Simulation summary

B20 rhodium germanide by r²SCAN => mean atomic volume 14.8 Å3/atom; vs experimental value: RhGe (Pnma): volume 15.01 Å³/atom (diffraction)
Ga2Co3Nb2 [R3m] by PBEsol => mean atomic volume 13.7 Å3/atom